DFT results

Cd4TeSe3 in I-42m, carriers: holes | DFT-HSE06 | minimum effective mass of holes over all directions at the HSE06 level 0.69 m_0 | largest principal hole effective mass (HSE06) 0.70 m_0 | assured HSE06 hole DOS effective mass 1.02 m_0 | valence band complexity factor Nv*K* from HSE06 1.8 | assured hole Fermi surface complexity factor (HSE06) 1.8 | minimum vertical separation between the two highest valence bands near the VBM (HSE06) 0.00 eV
orthorhombic Y₃PtO in No. 63 | r2SCAN+rVV10 | calculated bandgap energy 0.00 eV
monoclinic Ti₃CO in No. 15 | DFT-r2SCAN | volume per atom 11.7 Å^3/atom
rhombohedral Ge₅Te₆ in No. 166 | r2SCAN+D4 (remark: with most of the surface rearranged) | elongation of the equilibrium morphology 1 | equilibrium morphology flatness 1.92 | fraction of the Wulff shape covered by the predominant {hkl} family 55 % | weighted surface energy of the Wulff shape 0.22 J/m^2 | formation energy of a 5-nanometer particle 0.030 eV atom⁻¹
monoclinic Sc₄ZrO in No. 15 | DFT-r2SCAN | volumetric mass density 4.00 g/cm^3 | energy relative to competing phases 25 meV atom⁻¹ | atomisation energy per atom 5.16 eV atom⁻¹ | DOS at the Fermi level 0.94 per eV per atom
ceria (CeO₂), gap: HSE06 | the Bethe-Salpeter equation (on r2SCAN's bands, from HSE06's gap) | E_opt (lowest bright exciton, band gap from HSE06) 3.30 eV
tetragonal Li₂CeMnO₄ in No. 119 | r2SCAN+U | calculated minimum direct band gap 1.40 eV | calculated Eg^SOC 1.30 eV
SrAg8Cd3Zn12Ga8S32 in P1 | r2SCANh | volume per atom 21.5 Å^3/atom
orthorhombic MgIn₁₁W₁₂O₄₈ in No. 38 | r2SCAN+U | shear elastic modulus 89 GPa | Young's modulus 234 GPa
hexagonal Mg₃BN₃ (magnesium boron nitride) in No. 194 | evGW0 | calculated bandgap energy 3.51 eV
B2 ScAl | r2SCAN+rVV10 | volume per atom 19.0 Å^3/atom
orthorhombic ZrMnSi₂(101) in No. 71 | DFT-r2SCAN | surface energy per unit area 1.96 J/m^2
orthorhombic Cu₂CdGeSe₂S₂(120) in No. 31 | DFT-r2SCAN | surface energy per unit area 0.26 J/m^2
BiIn31N32 in Pm-3m | r2SCANh | calculated bandgap energy 0.72 eV
wurtzite cadmium telluride in No. 186 | DD-r2SCANH with spin-orbit coupling | calculated bandgap energy 1.65 eV; vs experiment: CdTe (P63mc): band gap 1.47 eV (film, UV-Vis absorption)
monoclinic Ti₄V₃ in No. 11 | DFT-PBEsol | volumetric mass density 5.45 g/cm^3 | energy relative to competing phases 96 meV atom⁻¹ | DOS at the Fermi level 1.37 per eV per atom
monoclinic AgCd₂GaSe₄(111̄) in No. 8 | r2SCAN+rVV10 | surface energy per unit area 0.37 J/m^2
trigonal SrHf₂N₃ in No. 164 | DFT-r2SCAN | calculated bandgap energy 0.00 eV
MgZr3O in Cmcm, interstitial S | DFT-r2SCAN (remark: with one O atom pushed out of its site, with the framework broken) | single-atom sulfur binding energy in the host 2.37 eV
Na2TiTeO6 in R3 | DFT-HSE06 | calculated bandgap energy 4.48 eV
orthorhombic CaNbO₃ in No. 62, interstitial iron | DFT-r2SCAN | single-atom iron binding energy in the host -3.25 eV | change in cell volume induced by one extra iron atom 8.1 Å3 | change in total magnetization of the cell upon insertion of one Fe atom 2.28 Bohr magnetons
cubic Sc₃HgO in No. 221 | DFT-r2SCAN | volumetric mass density 6.87 g/cm^3 | atomisation energy per atom 4.71 eV atom⁻¹ | DOS at the Fermi level 0.44 per eV per atom
monoclinic Na₆Si₂Se₇ in No. 15 | DFT-HSE06 | calculated bandgap energy 3.28 eV
La3SiN in Pnma | DFT-r2SCAN | volume per atom 25.3 Å^3/atom